Computed values

Compound	Symmetry	System	lab value	Functional	Remark	Result
In4GaPAs4	Cm	-	-	DFT (r2SCAN)	-	unit-cell parameter a 13.99 Å; length of lattice vector b 4.227 Å; unit cell dimension c 10.36 Å
SrAs	P-6m2	-	-	DFT (PBEsol)	-	DOS near EF (about ±0.4 eV) 0.130 states/eV per atom
TaNbW2C3	R3m	-	-	DFT (r2SCAN)	-	DOS near EF (about ±0.4 eV) 0.431 states/eV per atom
CdHg2Te3	I-4m2	(100) surface, 6.9 Å film	-	hybrid DFT (HSE06)	-	IP 5.44 eV
β-cristobalite SiO2	I-42d	Cr dopant on a Si site (Cr_Si), site fraction 1/16	undoped SiO2 (amorphous, fused silica): band gap = 9.0 eV (298 K)	r²SCAN+rVV10	-	theoretical widest gap in the density of states around EF 2.332 eV; theoretical E_LUMO − E_HOMO 2.332 eV
(100)-oriented CaBiS2Cl surface	C2/m	19.7 Å slab	-	hybrid DFT (HSE06)	-	theoretical minimum direct band gap 1.996 eV
(110)-oriented TiNiCuAl surface	F-43m	10.4 Å slab	-	EAM (force field)	-	surface energy γ 1.39 J/m2
TiMoVO6	P42nm	(100) surface, 7.0 Å film	-	hybrid DFT (HSE06)	-	max. atomic spin moment ms 1.605 μB
(0001)-oriented Ta5W2 surface	R-3m	6.5 Å slab	-	DFT (r2SCAN)	-	surface energy γ 3.53 J/m2
(110)-oriented antifluorite Li2O surface	-	11.3 Å slab	bulk Li2O (Fm-3m): optical gap = 6.6 eV (optical absorption)	SCAN	-	theoretical band gap 4.01 eV
(100)-oriented IrIn5 surface	I4/mcm	10.6 Å slab	-	optB88-vdW	-	WF 3.97 eV
cubic perovskite CsMnCl3	-	neutral Cl-on-Mn antisite defect (Cl_Mn), supercell size: 30 atoms	-	r²SCAN+rVV10	-	total spin magnetic moment of the cell 2 μB; max. atomic spin moment ms 4.459 μB
Ni2AuIn2	P4/mbm	(100) surface, 3.4 Å film	-	vdW-DF3-opt2	-	WF 4.44 eV
Ni5Ge	Cmmm	(010) surface, 10.4 Å film	-	HISS	-	total magnetic moment per atom 0.61 Bohr magnetons per atom
(100)-oriented Y2Ge3N4O3 surface	P-421m	11.7 Å slab	-	hybrid DFT (HSE06)	-	theoretical band gap 3.34 eV
SrCaMgAsSb	Cmc21	-	-	DFT (PBEsol)	without LO-TO splitting	highest-frequency Γ mode without LO–TO splitting 270 1/cm